Simulation summary

[v2-sregTM] MnNaCs₂H₆ (P3̄m1, no. 164), +3% biaxial strain in the (0001) plane, other dimensions held: largest spin moment on one atom = 1.996 μB
[HSE] Nb₆Mg₃O₁₁ (P3̄m1, no. 164), +1.5% biaxial strain in the (10-10) plane, other dimensions held: calculated smallest direct gap = 1.695 eV, energy relative to the unstrained cell = 6.994 meV/atom, mean in-plane stress, positive in tension = 6.648 GPa
[r²SCAN] Nb₃ZrC₂P₂ (P3m1, no. 156): density = 6.703 g/cm³, mean distance to the nearest neighbour = 2.333 Å, lattice constant a = 3.335 Å, lattice constant c = 11.72 Å, mean distance from the Zr site to its 3 nearest neighbours = 2.304 Å
[GGA-PBEsol] PdFe5B2 (Immm), no spin: lattice constant a = 2.649 Å, lattice constant b = 5.247 Å, lattice constant c = 11.12 Å, density = 8.749 g/cm³, mean distance to the nearest neighbour = 2.069 Å
[WC] ZnTe (zinc telluride) (P6₃/mmc, no. 194), at 4 GPa: calculated band gap = 0.00 eV; vs measured: ZnTe (F-43m) at ambient pressure: band gap 2.39 eV (2 K)
[GGA-PBEsol] L10 CuAu, -0.8% uniaxial strain along [110]: volume = 14.2 Å³/atom; vs measured: unstrained CuAu (P4/mmm): volume 14.39 Å³/atom (diffraction)
[GGA-PBEsol] PuCo3 (R-3m) (remark: doubtful): density of states within about 0.4 eV of the Fermi level = 1.989 states/eV per atom, spin polarisation near the Fermi level = 71.41 %, largest spin moment on one atom = 4.520 μB
[HSE06+D3] MoF₆ (molybdenum hexafluoride) (Im3̄m, no. 229), at 6 GPa: calculated smallest direct gap = 6.198 eV, elastic constant C11 = 150.2 GPa, elastic constant C12 = 11.22 GPa, elastic constant C44 = -10.27 GPa